DFT results

V8Pd [I4/mmm]
functional: HSE06
theoretical E_gap: 0.0 eV

ZrScN2 [No. 166], (11-20) face, 8.0 Å thick film
functional: HSE12s
theoretical E_gap: 0.0 eV

Mg2ZnS2Se [Cmc21]
functional: LDA
theoretical E_gap: 2.5 eV

Ga2LaSr [No. 11]
functional: HSE06
theoretical E_gap: 0.0 eV

Au2MgSrGe2 [No. 164]
functional: HSE06
theoretical E_gap: 0.0 eV

NiWO4 [P2/c], (010) surface, 16.9 Å film
functional: r2SCAN+rVV10
remark: not the ground state
theoretical E_gap: 1.9 eV
experiment: NiWO4 (P2/c): optical gap 3.0 eV (from a Tauc plot that assumes an indirect gap, at room temperature, by optical absorption, on a platelet of compacted powder)

ZnCuNiRh [No. 216]
functional: PBEsol
theoretical E_gap: 0.0 eV

Ga2AlLi3O6 [No. 8], (0 1 0) face, 13.8 Å thick film
functional: HSE12
theoretical E_gap: 3.8 eV

rock-salt YSb [Fm-3m]
functional: PBEsol+SOC
theoretical E_gap: 0.0 eV

BaMgSnAs2 [Cmc21], (100) surface, 9.1 Å film
functional: N12-SX
theoretical E_gap: 0.8 eV

Co [P6/mmm], (0001) surface, 4.0 Å film
functional: optPBE-vdW
theoretical E_gap: 0.0 eV
experiment: bulk Co (P63/mmc): band gap 0 eV (a metal, no gap)

Zr4N5 [No. 12], (0 0 1) face, 20.4 Å thick film
functional: HSEsol
theoretical E_gap: 0.0 eV